In the lab, USbAs (P4/nmm) shows a volume of 24.32 Å³/atom (diffraction). At the mBEEF level, USbAs (#129) shows a volume of 22.9 Å³ per atom.